Task: estimate the SevenNet-l3i5 (machine-learned potential) result for orthorhombic Ge₂N₂O [Cmc2₁, No. 36].
Answer: atomic volume 14.2 Å^3/atom
Experimentally, it has a volume of 13.68 Å³/atom (diffraction).

Task: estimate the HSE result for the (11-20) surface plane of hexagonal WO₃ [P6/mmm, No. 191] (12.4 Å film).
Answer: ionisation energy 7.28 eV

Task: estimate the SevenNet-0 (machine-learned potential) result for cubic Rb₂HfI₆.
Answer: atomic volume 45.8 Å^3/atom

Q: What does GGA-PBE give for the (11-20) surface plane of w-AlN (4.7 Å film)?
A: The mean nearest-neighbour (NN) spacing is 1.834 angstrom, the z_max − z_min of the slab's atomic positions is 3.127 angstrom and the smallest interatomic separation is 1.804 angstrom.